LiBiH₆ (space group #148); PET-MAD-S 1.6 (machine-learned potential); shear modulus (Hill average) 11.51 GPa; Young's modulus (Hill average) 21.70 GPa; elastic constant C11 21.50 GPa; elastic constant C12 -11.03 GPa; elastic constant C13 4.41 GPa; elastic constant C33 31.38 GPa
6H-SiC, P63mc before relaxation; PBE+D3; shear modulus (Hill average) 194.6 GPa; Young's modulus (Hill average) 450.2 GPa; elastic constant C11 502.6 GPa; elastic constant C12 105.4 GPa; elastic constant C13 49.85 GPa; vs experimental value: shear modulus 183 GPa (α (mainly 6H), ceramic, pressureless sintered with B, residual graphite, density 3.163 g/cm3, ultrasonic wave speeds), Young's modulus 470 GPa (6H, single crystal, 298 K, indentation on basal plane; platelets with minor 4H, indentation elastic recovery), C11 500 GPa (6H, single crystal, 298 K, mixed polytype specimen, predominantly 6H), C12 111 GPa (6-layer polytype, single crystal, 300 K), C13 52 GPa (6H)
YSc₂N₃ (space group #164); MACE-MPA-0 (machine-learned potential); shear modulus (Hill average) 145.7 GPa; Young's modulus (Hill average) 346.8 GPa; elastic constant C11 379.6 GPa; elastic constant C12 90.79 GPa; elastic constant C13 86.88 GPa; elastic constant C33 392.3 GPa
TiHfCN (space group #123); PET-OMAD-S (machine-learned potential); shear modulus (Hill average) 173.1 GPa; Young's modulus (Hill average) 420.6 GPa; elastic constant C11 457.5 GPa; elastic constant C12 161.3 GPa; elastic constant C13 95.24 GPa; elastic constant C33 599.1 GPa